Calculated properties

formula & symmetry & theory & volume [Å3/atom] & measured \\
\hline
CoNi2Si6 & P-3m1, trigonal & PET-OMat-S (machine-learned potential) & 13.1 & - \\
GeNi2Si & Pmc21, orthorhombic & PET-OMat-S (machine-learned potential) & 12.9 & - \\
InGaAs2 & P3m1 & SevenNet-l3i5 (machine-learned potential) & 26.8 & - \\
AsGaInP & R3m, rhombohedral & PET-MAD-S 1.6 (machine-learned potential) & 24.3 & - \\
CoCu2 & P-3m1 & MEAM (force field) & 11.7 & - \\
In2NAs & P3m1 & PBEsol & 21.2 & - \\
InAlN2 & P3m1 & PBE & 13.3 & - \\
Sn3WO8 & Immm & PBEsol & 12.3 & - \\
HfS6Zr2 & P-3m1, trigonal & PET-MAD-S 1.6 (machine-learned potential) & 19.4 & - \\
alpha-cesium lead chloride & - & LDA & 33.9 & volume = 35.22 Å³/atom (diffraction) \\
Ti2TaMoSi4 & Pmm2 & r2SCAN & 14.9 & - \\
rutile hafnium oxide & - & r2SCAN & 12.6 & HfO2 (P21/c): volume = 11.53 Å³/atom (diffraction) \\
AlGa2InSb4 & Pm, monoclinic & PBEsol & 30.2 & - \\
Al2As2InSb & Cm, monoclinic & PBEsol & 26.4 & - \\
Al2As3In2Sb & Pmm2, orthorhombic & LDA & 26.3 & - \\
AlBGaIn2Sb5 & C2, monoclinic & PET-OMat-S (machine-learned potential) & 29.8 & - \\